DFT results

rock salt lanthanum phosphide; PBE; mass density 5.09 g/cc; energy above the lowest-energy combination of other phases -305 meV per atom; cohesive energy of the solid 5.45 eV atom⁻¹; density of states at the Fermi energy 0.05 per eV per atom; vs measured: density 5.22 g/cm³, cohesive energy 1050 kJ/mol (heats of formation)
Ni3CrB4 (space group Pm); r2SCAN; bulk modulus B 278 GPa
EuK2IO6 (space group Fm-3m); the Hubbard-I limit (on PBEsol, with multiplets scaled to measurement); valence-band-to-4f charge-transfer energy 2.76 eV; lanthanide valence in the Hubbard-I approximation 3
cobalt monoboride (space group P213); PBE; mass density 7.28 g/cc; energy above the lowest-energy combination of other phases 275 meV per atom; cohesive energy of the solid 5.76 eV atom⁻¹; density of states at the Fermi energy 0.47 per eV per atom; vs measured: CoB (orthorhombic, Pnma): density 7.25 g/cm³
OsMnY (space group Imma); r2SCAN; net magnetic moment μ 0.00 μB per atom
Rh7Th4Ge6 (space group Im-3m); r2SCAN; net magnetic moment μ 0.00 μB per atom
Hf2ScAgO6 (space group P2/m); r2SCAN; formation energy from the elements -3.10 eV atom⁻¹
Eu2H3Br (space group P-3m1); r2SCAN; formation energy from the elements -1.12 eV atom⁻¹